First-principles data

- intermetallic Zr$_4$CuHg in No. 123: PBE density of states within about 0.2 eV of the Fermi level 0.854 states/eV per atom, shear modulus (Hill average) 37.47 GPa, Young's modulus (Hill average) 100.1 GPa, elastic constant C11 154.5 GPa, elastic constant C12 50.79 GPa, elastic constant C13 92.42 GPa
- Ga$_2$Al$_4$Te$_3$Se$_3$, two-dimensional structure: PBEsol+D3(BJ) (remark: doubtful) ionization potential 5.07 eV
- SnSSe in No. 164, Ta$_{Sn}$ defect, 25% Ta: PBE+D3(BJ) lattice constant a 3.662 Å, lattice constant c 11.86 Å, mean distance from the doped site to its 6 nearest neighbours 2.583 Å, change in volume per atom -3.996 %
- titanium tungsten silicide Ti$_3$WSi$_8$ in No. 6, Al$_{Si}$ defect (next to 4 Si and 4 Ti), 1 in 32: PBE substitution energy -0.20 eV
- intermetallic ReFe$_3$(0001) surface in No. 194, 8.0 Å film: PBEsol (remark: doubtful) mean distance to the nearest neighbour 2.404 Å, distance between the film's outermost nuclei 5.905 Å, shortest distance between two atoms 2.403 Å
- ZnH2O2, neutral H vacancy in a sheet, 35-atom cell: PBE height between the outermost atoms 4.036 Å, mean outward shift of the defect site's first shell of neighbours 0.127 Å, largest shift of a host atom 0.127 Å
- ordered Mg$_{0.5}$Cd$_{0.5}$I$_2$, neutral Vac$_{I}$ defect (next to 2 Cd and 1 Mg) in a sheet, 36-atom cell: PBEsol height between the outermost atoms 3.576 Å, mean outward shift of the defect site's first shell of neighbours 0.328 Å, largest shift of a host atom 0.365 Å
- Bi$_3$Sb$_3$Se$_8$S, two-dimensional structure: PBEsol+D3(BJ) (remark: doubtful: it includes the strain energy of another functional's geometry) energy of mixing from BiSbS3 and BiSbSe3 as such sheets -0.571 meV/atom
- Cr4O4Br3Cl, sheet: PBEsol (remark: doubtful) electron affinity 4.61 eV
- ordered Bi$_2$Sb$_2$Te$_{1.5}$Se$_{1.5}$ in No. 8: LDA energy of mixing from Bi8Te3Se3 and Sb8Te3Se3 in the C2/m structure 3.628 meV/atom
- Ge$_2$C$_3$Si$_3$ in No. 156: rev-vdW-DF2 computed band gap 0.00 eV
- CeMg2Si2-type Pd$_2$BaAs$_2$: LDA computed band gap 0.00 eV [lab value: band gap = 0 eV (a metal, no gap)]
- IrPtGe2 in Pmc21, (010) surface, 12.6 Å film: PBE mean distance to the nearest neighbour 2.467 Å, distance between the film's outermost nuclei 11.09 Å, shortest distance between two atoms 2.432 Å
- ordered MgS$_{0.5}$Se$_{0.5}$(11-20) surface in No. 160, 18.2 Å film: PW91 (remark: doubtful: it includes the strain energy of another functional's geometry) surface energy 0.49 J/m²
- Al$_2$Ga$_2$N$_3$As in No. 6, neutral Vac$_{N}$ defect (site 1 of 3), 32-atom cell: PBEsol density of states within about 0.4 eV of the Fermi level 0.120 states/eV per atom
- potassium molybdenum silver carbide KMo$_2$AgC$_2$ in No. 187: r2SCAN+rVV10 density of states within about 0.4 eV of the Fermi level 0.617 states/eV per atom
- InGa5Te6 in Cm, sheet, 1 layer: optB88-vdW (remark: doubtful: it includes the strain energy of another functional's geometry) energy of formation -0.25 eV per atom
- lanthanum silver hafnium oxide LaAgHf$_2$O$_6$ in No. 31, N$_{O}$ defect (site 3 of 4), 1 in 24: r2SCAN+D3(BJ)-ATM computed widest gap near the Fermi level 2.214 eV, computed gap between filled and empty levels 0.885 eV
- RuNi3 in Pmmn: PBE (remark: doubtful: it includes the strain energy of another functional's geometry) energy of formation 0.13 eV per atom
- Si7C in P-43m, As substituting for C, 1 in 4: PBEsol (remark: doubtful) density of states within about 0.4 eV of the Fermi level 0.115 states/eV per atom
- NiAs-type CrTe in P63/mmc, (11-20) surface, 8.1 Å film: HSE06 largest spin moment on one atom 4.009 μB
- ordered GaSb$_{0.25}$As$_{0.75}$ in No. 215: PBE energy of mixing from GaAs and GaSb in the F-43m structure 24.64 meV/atom
- ordered MoTe$_{0.25}$S$_{0.75}$Se, two-dimensional structure: PBEsol (remark: doubtful) ionization potential 5.20 eV
- intermetallic Rb$_3$Bi in No. 194, neutral Vac$_{Bi}$ defect, 24-atom cell, Rb-rich: PBE+D3(BJ) (remark: doubtful: it includes the strain energy of another functional's geometry) defect formation energy 0.56 eV
- ordered Hf$_{0.5}$Ti$_{0.5}$O$_2$ in No. 11: PBEsol computed widest gap near the Fermi level 3.508 eV, computed gap between filled and empty levels 3.508 eV [lab value: Hf0.5Ti0.5O2 (orthorhombic, Pbcn): optical gap = 3.42 eV (film, annealed, indirect allowed transition, XPS Hf:Ti 0.38:0.62, optical absorption)]
- Li$_3$As (trilithium arsenide) in No. 225, (110) facet, 15.2 Å film: PBE+D3(BJ) electron affinity 2.83 eV
- Hf$_5$CN$_4$(110) surface in No. 87, 10.2 Å film: PET-OMAD-S (machine-learned potential) surface energy 2.16 J/m²
- rock-salt sodium iodide: TPSS computed smallest direct gap 3.967 eV [lab value: band gap = 5.86 eV]
- WNbS$_3$Se in No. 156, Sb$_{W}$ defect, 1 in 4: SevenNet-l3i5 (machine-learned potential) (remark: doubtful: it includes the strain energy of another functional's geometry) substitution energy 3.45 eV
- intermetallic Ni$_2$AgSn(110) surface in No. 225, 8.6 Å film: PBEsol mean distance to the nearest neighbour 2.591 Å, distance between the film's outermost nuclei 6.979 Å, shortest distance between two atoms 2.558 Å
- Si3C in Imm2: PBEsol density of states within about 0.4 eV of the Fermi level 0.152 states/eV per atom
- Al$_6$As$_2$PSb$_3$(010) surface in No. 8, 18.7 Å film: PBE (remark: doubtful: it includes the strain energy of another functional's geometry) surface energy 0.53 J/m²